Simulation summary

Crystal	Symmetry	Case	experimental value	Method	Remark	Result
β-MoB2	R-3m	-	-	r²SCAN	-	electronic DOS in a window of about ±0.4 eV centered on the Fermi energy 0.284 states/eV per atom
rhombohedral ordered Ge0.4Si0.6	R-3m	neutral H interstitial defect, 30-atom cell, Si-rich	-	SevenNet-l3i5 (machine-learned potential)	-	formation enthalpy 0.91 eV
hexagonal ordered Ge1.5Si1.5N4	P-6	-	-	HSE06@PBE	-	computed largest energy gap near the Fermi level 4.487 eV; computed E_LUMO − E_HOMO 4.487 eV
tetragonal LaRhSi3	I4mm	-	-	GGA-PBE	-	electronic DOS in a window of about ±0.2 eV centered on the Fermi energy 0.337 states/eV per atom
rhombohedral GeS	R3m	neutral missing S atom, 32-atom cell, S-rich	-	PET-OMAD-S (machine-learned potential)	-	formation enthalpy 1.79 eV
tetragonal ordered MgSi0.5Ge0.5P2	I-4	-	-	r²SCAN	-	aggregate shear-wave velocity VS 3.723 km/s; elastic-constant Debye temperature TD 445.7 K
rhombohedral GeSb2Se4	R3m	-	-	rev-vdW-DF2	-	atomic volume 26.0 A^3/atom
orthorhombic Cs2PbCdBr5Cl	Pmmm	-	-	GGA-PBEsol	-	formation enthalpy -1.39 eV per atom
SrPd2As2	P4/nmm	neutral Pd-on-As antisite (5-fold site), 30-atom cell	-	GGA-PBE	-	mean radial displacement of the defect's first coordination shell (positive outward) 0.249 Å; maximum change in position of a host atom 0.323 Å
monoclinic Hf2PbSi3N8	Pm	-	-	r²SCAN	doubtful: it includes the strain energy of another functional's geometry	energy of mixing ΔE_mix (reference states: Pb3Si3N8 and Hf3Si3N8, both in space group P-6) 5.421 meV per atom
tetragonal MnNiAl2	P4/mmm	(110) facet, 9.9 Å film	-	r²SCAN	-	electronic DOS in a window of about ±0.2 eV centered on the Fermi energy 0.500 states/eV per atom; spin polarization P close to the Fermi level -30.19 %; largest single-site spin moment (m_max) 3.776 μB
monoclinic NaFeO2	C2/m	-	NaFeO2 (β, Pna21): ordered moment = 4.2 μB (for Fe, 290 K)	GGA-PBEsol	-	largest single-site spin moment (m_max) 3.723 μB
epsilon-InSe	-	P-for-Se substitution (site 2 of 2), 1 in 16	-	PBE+D3(BJ)	-	unit cell dimension a 4.042 Å; cell parameter along the c axis 16.22 Å; mean distance between the dopant and its 3 nearest neighbours 2.517 Å; volume change per atom -1.157 %
zincblende NbN	-	(110) facet, 6.7 Å film	-	GGA-PBE	-	electronic DOS in a window of about ±0.2 eV centered on the Fermi energy 0.221 states/eV per atom
CuO	P42/mmc	(101) surface, 7.7 Å film	-	GGA-PBE	-	surface energy σ 0.58 J/m2
MnP-type NiSi	Pnma	Sn substituting for Si, 1 in 16	-	LDA	doubtful: it includes the strain energy of another functional's geometry	substitution energy 1.34 eV
orthorhombic ordered In0.5Ga0.5S	Pmn21	(100) facet, 7.5 Å film	-	rev-vdW-DF2	-	computed band gap Eg 1.33 eV
orthorhombic MgZnSiO4	I212121	Al-for-Zn substitution, 1 in 4	-	PBE+D3	doubtful	total magnetic moment per cell 0.325 μB; largest single-site spin moment (m_max) 0.049 μB
trigonal ordered W0.5Mo0.5S0.5Te1.5	P3m1	-	-	rev-vdW-DF2	-	computed largest energy gap near the Fermi level 0.233 eV; computed E_LUMO − E_HOMO 0.233 eV
monoclinic ordered Hf0.6Zr0.4C	C2/m	-	-	GGA-PBE	-	electronic DOS in a window of about ±0.4 eV centered on the Fermi energy 0.154 states/eV per atom
monoclinic ordered AlP0.5As0.5	Cm	(010) facet, 4.0 Å film	-	GGA-PBEsol	-	conduction band minimum below the vacuum level 3.81 eV
B1 SrS	-	(110) facet, 12.9 Å film	-	GGA-PBE	-	ionization potential (IP) 4.14 eV
β-HgS	-	(110) facet, 14.6 Å film	-	GGA-PBEsol	-	conduction band minimum below the vacuum level 5.21 eV
Au	Fm-3m	(001) surface, 6.1 Å film	-	GGA-PBE	-	electronic DOS in a window of about ±0.2 eV centered on the Fermi energy 0.317 states/eV per atom
hexagonal AgAl	P-6m2	(11-20) facet, 8.9 Å film	-	LDA	-	workfunction 4.34 eV
rocksalt BaS	-	(110) facet, 6.8 Å film	BaS (cubic, Fm-3m): electron affinity = 0.84 eV (800 K)	PBEsol+D3(BJ)	-	conduction band minimum below the vacuum level 2.32 eV
tetragonal HfTi2Fe	P4/mmm	(110) facet, 6.3 Å film	-	LDA	doubtful	surface energy σ 2.09 J/m2
Ga5AlN6	P31m	(10-10) surface, 14.4 Å film	-	MACE-MPA-0 (machine-learned potential)	-	surface energy σ 1.58 J/m2
hexagonal Pt3In2	P63/mmc	-	-	r²SCAN	-	electronic DOS in a window of about ±0.4 eV centered on the Fermi energy 0.190 states/eV per atom
monoclinic CoNi3Si2	P21/m	(010) facet, 7.3 Å film	-	GGA-PBEsol	-	surface energy σ 2.48 J/m2
MgAl	R-3m	-	-	optB88-vdW	-	electronic DOS in a window of about ±0.4 eV centered on the Fermi energy 0.427 states/eV per atom
trigonal ordered Cd0.5Zn0.5S0.5Se0.5	P3m1	-	Cd0.5Zn0.5S0.5Se0.5 (wurtzite, P63mc): band gap = 2.45 eV (film, 300 K, optical transmission)	PBE0@PBE	-	computed band gap Eg 2.76 eV